DFT results

We ran r2SCAN on SrIn2SnO6 (R-3, rhombohedral) and found that its calculated electronic band gap is 2.90 eV.
We ran DD-r2SCANH on NSe (P21/c) and found that its calculated electronic band gap is 1.74 eV.
When V4CoNi3Si4 (Pmm2, orthorhombic) (at p = 4 GPa) is calculated with HISS, the calculated electronic band gap is 0.00 eV.
We ran PBE0 on NaIn4I5 (R-3m, rhombohedral) and found that its calculated electronic band gap is 2.59 eV.
We ran AM05 on BaAu2AlSn (P4/nmm, tetragonal) and found that its calculated electronic band gap is 0.00 eV.
When a 2D form of ordered SnSe0.5Te0.5 is calculated with HSE12s, the calculated electronic band gap is 1.18 eV.
We ran vdW-DF3-opt1 on LiS (P6_3/mmc, hexagonal) (+4.5% equibiaxial strain in (0001)) and found that its calculated electronic band gap is 1.32 eV.
We ran LDA on orthorhombic tridymite (SiO2) (C222_1, orthorhombic) (+2.4% equibiaxial strain in (010)) and found that its calculated electronic band gap is 5.38 eV. Measurements on unstrained SiO2 (amorphous, fused silica) find a band gap of 9.0 eV (298 K).
We ran r2SCAN on Mg2Rh2Ga3 (C2/m, monoclinic) and found that its calculated electronic band gap is 0.00 eV.
We ran MVS on cubic Ba2BiTaO6 (at p = 2.5 GPa) and found that its calculated electronic band gap is 2.83 eV. As measured, Ba2BiTaO6 (R-3) has a band gap of 3.2 eV (film, 40 nm, optical absorption).
We ran PBEsol on CeIr2P2 (I4/mmm) (on the lattice of CeNi2P2) and found that its calculated electronic band gap is 0.00 eV.
We ran HSE06 on AgCo3CuAl3 (P4mm) and found that its calculated electronic band gap is 0.00 eV.
We ran HSE06 on GaAlNAs (P3m1) and found that its calculated electronic band gap is 0.00 eV.
We ran HSE06 on Ti6RuTeSe (P-6, hexagonal) (using the Zr6RuTeSe cell parameters) and found that its calculated electronic band gap is 0.00 eV.
We ran HSE06 on CdGa4Sb4Se (R3m) (+0.8% biaxial strain in the (0001) plane) and found that its calculated electronic band gap is 0.72 eV.
When ordered Ru3Al2Si0.5Ge0.5 (C2/m, monoclinic) (+0.5% [100] uniaxial strain) is calculated with PBEsol, the calculated electronic band gap is 0.00 eV.
When Fe12NiPd3 (Pm-3m) (on the lattice of Fe12Co3Ni) is calculated with HSE06, the calculated electronic band gap is 0.00 eV.
We ran revTPSS on TaWMo2C4 (P3m1) (+2% biaxial strain in the (0001) plane) and found that its calculated electronic band gap is 0.00 eV.
We ran SCAN on ordered W0.5Mo0.5P1.25As0.75 (Cm, monoclinic) (at p = 6 GPa) and found that its calculated electronic band gap is 0.00 eV.
We ran HSE06 on Zr2Pd2InP (I-42d, tetragonal) (+1.5% equibiaxial strain in (100)) and found that its calculated electronic band gap is 0.58 eV.
When NaLaNiCuAs2 (P-6m2, hexagonal) is calculated with HSE06, the calculated electronic band gap is 0.00 eV.
We ran vdW-DF2 on Ba2MgF6 (I4/mmm, tetragonal) and found that its calculated electronic band gap is 6.56 eV.
When C6H4ClAs3 (P-1, triclinic) is calculated with HSE06+D3(BJ), the calculated electronic band gap is 1.40 eV.
When Ta4Ni (I4/m, tetragonal) is calculated with HSEsol, the calculated electronic band gap is 0.00 eV.